Computed values

With PBE+rVV10L, we obtain for AlIr (R-3m) (cell parameters taken from AlCu) a computed band gap of 0.0 eV.
With DFT-PBEsol, we obtain for SnSrHf2O6 (P4/mmm) a formation enthalpy of -3.0 eV atom⁻¹.
With PBE+D3(BJ), we obtain for TaMoS4 (Pm) (-1.2% equibiaxial strain in (001)) a V/N of 17 Å³ per atom.
As measured, FePt3 (Pm-3m) has a volume of 14.42 Å³/atom (diffraction). With DFT-PBEsol, we obtain for L12 FePt3 (Pm-3m) (remark: not the ground state) a V/N of 14 Å³ per atom.